Calculated properties

r2SCAN+U run on orthorhombic Co2 Mn1 O3 (space group Cmc21, #36) finished: maximum magnetic moment on an individual atom = 3.99 μB, spontaneous magnetization = 0.00 T, energy gain of the FM state over the most stable alternative spin configuration = -93.5 meV per magnetic atom
r2SCAN meta-GGA run on tetragonal Al1 Mn6 Sb1 (space group P4/mmm, #123) finished: maximum magnetic moment on an individual atom = 4.04 μB, spontaneous magnetization = 0.00 T, spin polarization ratio at the Fermi energy (absolute value) = 0.00 %
r2SCAN+D4 run on monoclinic Fe3 S3 Se1 V1 (space group Cc, #9) finished: maximum magnetic moment on an individual atom = 3.20 μB, energy gain of the FM state over the most stable alternative spin configuration = -190 meV per magnetic atom
r2SCAN+rVV10 run on Fe5S8 (space group P2) finished: maximum magnetic moment on an individual atom = 3.38 μB, spontaneous magnetization = 0.21 T, spin polarization ratio at the Fermi energy (absolute value) = 17 %
r2SCAN meta-GGA run on orthorhombic Ag1 Co4 Cu5 La2 (space group Pmmm, #47) finished: maximum magnetic moment on an individual atom = 1.65 μB, spontaneous magnetization = 0.00 T, spin polarization ratio at the Fermi energy (absolute value) = 0.00 %, energy gain of the FM state over the most stable alternative spin configuration = -43.5 meV per magnetic atom
r2SCAN meta-GGA run on Co4Ge (space group I4/m) finished: maximum magnetic moment on an individual atom = 1.84 μB, spontaneous magnetization = 1.42 T, spin polarization ratio at the Fermi energy (absolute value) = 62 %, energy gain of the FM state over the most stable alternative spin configuration = 120 meV per magnetic atom
HSE06 hybrid DFT run on triclinic Al3 La4 O18 Sr2 Ti2 W1 (space group P-1, #2) finished: maximum magnetic moment on an individual atom = 1.07 μB, spontaneous magnetization = 0.00 T, energy gain of the FM state over the most stable alternative spin configuration = -77 meV per magnetic atom
r2SCAN meta-GGA run on tetragonal Al6 Fe3 Mo1 Si2 (space group P4/mmm, #123) finished: maximum magnetic moment on an individual atom = 1.26 μB, spontaneous magnetization = 0.00 T, spin polarization ratio at the Fermi energy (absolute value) = 0.00 %, energy gain of the FM state over the most stable alternative spin configuration = -52 meV per magnetic atom
r2SCAN+rVV10 run on monoclinic F7 La1 Ru1 (space group P2/c, #13) finished: maximum magnetic moment on an individual atom = 1.16 μB, spontaneous magnetization = 0.00 T, energy gain of the FM state over the most stable alternative spin configuration = -20 meV per magnetic atom
r2SCAN+rVV10 run on trigonal Bi4 Cr2 Sn1 (space group P-3m1, #164) finished: maximum magnetic moment on an individual atom = 3.15 μB, spontaneous magnetization = 0.00 T, spin polarization ratio at the Fermi energy (absolute value) = 0.00 %
r2SCAN+rVV10 run on monoclinic Cu6 Ni3 S20 W4 (space group C2, #5) (remark: the magnetic order is undecided) finished: maximum magnetic moment on an individual atom = 1.25 μB, spontaneous magnetization = 0.04 T, spin polarization ratio at the Fermi energy (absolute value) = 13 %
r2SCAN+U run on orthorhombic Cu2 O4 Pd1 Sr1 (space group Ama2, #40) finished: maximum magnetic moment on an individual atom = 0.59 μB, spontaneous magnetization = 0.00 T, energy gain of the FM state over the most stable alternative spin configuration = -47 meV per magnetic atom
r2SCAN meta-GGA run on Pd2FeGa (space group I4/mmm) finished: maximum magnetic moment on an individual atom = 3.27 μB, spontaneous magnetization = 0.00 T, spin polarization ratio at the Fermi energy (absolute value) = 0.00 %, energy gain of the FM state over the most stable alternative spin configuration = -4.4 meV per magnetic atom
r2SCAN meta-GGA run on TiTcO4 (space group P-421m) finished: maximum magnetic moment on an individual atom = 1.58 μB, spontaneous magnetization = 0.00 T, energy gain of the FM state over the most stable alternative spin configuration = -106 meV per magnetic atom
r2SCAN+U run on monoclinic B2 Co1 Cu1 O5 (space group P21/c, #14) finished: maximum magnetic moment on an individual atom = 2.57 μB, spontaneous magnetization = 0.00 T, energy gain of the FM state over the most stable alternative spin configuration = -13 meV per magnetic atom
r2SCAN meta-GGA run on orthorhombic Co1 Ga1 Mn2 (space group Imm2, #44) finished: maximum magnetic moment on an individual atom = 3.54 μB, spontaneous magnetization = 0.00 T, spin polarization ratio at the Fermi energy (absolute value) = 0.00 %; vs lab value: Co1 Ga1 Mn2 (F-43m): saturation moment per atom = 0.5125 μB (polycrystal, 5 K, SQUID VSM magnetisation)
r2SCAN+U+rVV10 run on rhombohedral Co2 Ni1 O6 Sn1 (space group R3, #146) finished: maximum magnetic moment on an individual atom = 1.68 μB, energy gain of the FM state over the most stable alternative spin configuration = 4 meV per magnetic atom
HSE06 hybrid DFT run on orthorhombic Fe2 O9 W2 (space group Cmc21, #36) finished: maximum magnetic moment on an individual atom = 3.71 μB, spontaneous magnetization = 0.00 T, energy gain of the FM state over the most stable alternative spin configuration = -169 meV per magnetic atom
r2SCAN+U run on tetragonal Li2 O5 V3 (space group P42/m, #84) finished: maximum magnetic moment on an individual atom = 1.78 μB, spontaneous magnetization = 0.00 T, energy gain of the FM state over the most stable alternative spin configuration = -184 meV per magnetic atom
r2SCAN+U run on VSiO3 (space group C2/c) finished: maximum magnetic moment on an individual atom = 2.25 μB, spontaneous magnetization = 0.00 T, energy gain of the FM state over the most stable alternative spin configuration = -146 meV per magnetic atom
r2SCAN meta-GGA run on tetragonal Ga5 Mn2 Nb1 (space group P4/mmm, #123) finished: maximum magnetic moment on an individual atom = 3.36 μB, spontaneous magnetization = 0.61 T, spin polarization ratio at the Fermi energy (absolute value) = 65 %, energy gain of the FM state over the most stable alternative spin configuration = 6 meV per magnetic atom
r2SCAN+U run on monoclinic Ag1 Mo2 O15 P3 Rh1 Tl1 (space group P21/m, #11) finished: maximum magnetic moment on an individual atom = 0.44 μB, spontaneous magnetization = 0.00 T, energy gain of the FM state over the most stable alternative spin configuration = -69 meV per magnetic atom
HSE06 hybrid DFT run on hexagonal Ni1 O1 (space group P63/mmc, #194) finished: maximum magnetic moment on an individual atom = 1.67 μB, spontaneous magnetization = 0.00 T, energy gain of the FM state over the most stable alternative spin configuration = -82 meV per magnetic atom; vs lab value: Ni1 O1 (Fm-3m): ordered moment = 1.77 μB (for Ni)
r2SCAN meta-GGA run on Li3Mn8Ga5 (space group Pm-3m) finished: maximum magnetic moment on an individual atom = 3.89 μB, spontaneous magnetization = 0.00 T, spin polarization ratio at the Fermi energy (absolute value) = 0.00 %, energy gain of the FM state over the most stable alternative spin configuration = -77 meV per magnetic atom
r2SCAN meta-GGA run on triclinic Ca1 Cd1 O3 Te1 V1 (space group P1, #1) (remark: the magnetic order is undecided) finished: maximum magnetic moment on an individual atom = 0.74 μB, spontaneous magnetization = 0.08 T, energy gain of the FM state over the most stable alternative spin configuration = 0.0 meV per magnetic atom
r2SCAN meta-GGA run on monoclinic Ge2 La2 Mn2 N1 (space group C2/m, #12) finished: maximum magnetic moment on an individual atom = 3.12 μB, spontaneous magnetization = 0.00 T, spin polarization ratio at the Fermi energy (absolute value) = 0.00 %, energy gain of the FM state over the most stable alternative spin configuration = -150 meV per magnetic atom
r2SCAN meta-GGA run on rhombohedral C1 Y5 (space group R-3m, #166) (remark: the magnetic order is undecided) finished: maximum magnetic moment on an individual atom = 0.42 μB, spontaneous magnetization = 0.11 T, spin polarization ratio at the Fermi energy (absolute value) = 12 %, energy gain of the FM state over the most stable alternative spin configuration = -2 meV per magnetic atom
r2SCAN meta-GGA run on Al2IrO5 (space group C2/c) finished: maximum magnetic moment on an individual atom = 0.41 μB, spontaneous magnetization = 0.00 T, energy gain of the FM state over the most stable alternative spin configuration = -44 meV per magnetic atom
r2SCAN+rVV10 run on Cr2InAs3 (space group P3m1) finished: maximum magnetic moment on an individual atom = 3.38 μB, spontaneous magnetization = 0.01 T, spin polarization ratio at the Fermi energy (absolute value) = 8 %, energy gain of the FM state over the most stable alternative spin configuration = -157 meV per magnetic atom
r2SCAN+rVV10 run on CoHf2Se6 (space group P-3m1) (remark: the magnetic order is undecided) finished: maximum magnetic moment on an individual atom = 0.94 μB, spontaneous magnetization = 0.03 T, spin polarization ratio at the Fermi energy (absolute value) = 83 %, energy gain of the FM state over the most stable alternative spin configuration = 3 meV per magnetic atom
r2SCAN+rVV10 run on Zn2CrS4 (space group P21/m) (remark: the magnetic order is undecided) finished: maximum magnetic moment on an individual atom = 2.84 μB, spontaneous magnetization = 0.26 T, energy gain of the FM state over the most stable alternative spin configuration = 0.0 meV per magnetic atom
r2SCAN+U run on orthorhombic Cd1 Mn3 O8 Ti2 (space group C2221, #20) finished: maximum magnetic moment on an individual atom = 4.18 μB, spontaneous magnetization = 0.00 T, energy gain of the FM state over the most stable alternative spin configuration = -29 meV per magnetic atom